Crystal  Space group  lab value  Theory  Theoretical E_gap [eV]
Mg3HgS2Cl4  C2/m  -  r²SCAN  3.60
tetragonal Na2ZnSi5  #122  -  r2SCAN+rVV10  0.54
hexagonal WSi2N4  #187  -  r2SCANh  2.51
cubic Ba2ZrTaO6  #225  -  r²SCAN  0.00
monoclinic Ba2C3  #12  -  HSE  0.79
triclinic Ga7TcSi8O28  #1  -  PBE0  4.03
AgBiS2  C2/c  AgBiS2 (alloy, Fm-3m): band gap = 0.79 eV (photothermal deflection spectroscopy)  DD-RSH-CAM with spin-orbit coupling  0.93
orthorhombic La2IrGe3  #69  -  r2SCAN+rVV10  0.00
hexagonal Cs2Rb11Ag2P5  #194  -  HSE  0.78
monoclinic Ba9Zr8TeO27  #8  -  DD-r2SCANH with spin-orbit coupling  3.31
Bi2TeS2  Pnma  -  HSE  1.37
monoclinic Ga9Ge2BiAs6  #5  -  r²SCAN  0.00